MACE-MPA-0 (machine-learned potential) run on tetragonal Ni4GaGeAl2 (P4/mmm), 1/1 SL (remark: doubtful: it relaxed to a cell whose proportions differ from the given one's by over 8%) finished: elastic constant C44 = 74.83 GPa
r2SCAN run on tetragonal Zn3SSe2 (I-4m2) finished: heat of formation = -0.88 eV/atom
MACE-MPA-0 (machine-learned potential) run on tetragonal Ba2TaSnO6 (P4/mmm) finished: heat of formation = -2.70 eV/atom
r2SCAN run on Cu2AgIn (P4/mmm) finished: electronic DOS in a window of about ±0.4 eV centered on the Fermi energy = 0.253 states/eV per atom
PBE run on face-centered cubic platinum finished: free-carrier plasma energy averaged over all directions = 8.478 eV, mean ρ_0 × λ over crystal directions = 3.605 10⁻¹⁶ Ω m² [measured: plasma energy = 5.1 eV]
SevenNet-0 (machine-learned potential) run on trigonal CoNiAsP (P3m1), 1/1 SL finished: heat of formation = -0.42 eV/atom
LDA (VWN) run on Cr2S2Se, two-dimensional (2D) nanosheet (remark: doubtful: the cells may be in different spin or electronic states, so their differences needn't come from the stated change) finished: electronic DOS in a window of about ±0.2 eV centered on the Fermi energy = 0.945 states/eV per atom, spin polarization around the Fermi energy = 11.88 %, maximum atom-resolved spin moment = 2.189 μB
r2SCAN run on MoSeTe, two-dimensional (2D) nanosheet (remark: doubtful) finished: IP = 5.68 eV
PBE run on zinc-blende indium(III) antimonide (remark: doubtful) finished: G_H = 18.60 GPa, Hill Young's modulus E_H = 47.74 GPa, elastic constant C11 = 53.32 GPa, elastic constant C12 = 28.34 GPa, elastic constant C44 = 24.30 GPa, Poisson's ratio (Voigt–Reuss–Hill average) = 0.283 [measured: shear modulus = 24.2 GPa (zincblende, isotropic polycrystal average), Young's modulus = 61.9 GPa (zincblende, isotropic polycrystal average), C11 = 69.18 GPa (zinc blende), C12 = 36.7 GPa (ZnS type, single crystal, adiabatic), C44 = 30.2 GPa (single crystal, 300 K), Poisson's ratio = 0.27 (sphalerite)]
PBE run on orthorhombic BST50 (BaSrTi2O6) (Pmma), 2/2 SL finished: m_e* = 0.57 mₑ
AM05 run on hexagonal LiNbNCl (P-6m2) finished: atomic volume = 13.7 Å³/atom
SevenNet-l3i5 (machine-learned potential) run on rhombohedral KLiTaNbO6 (R3), 1/1 SL (remark: doubtful) finished: atomic volume = 13.1 Å³/atom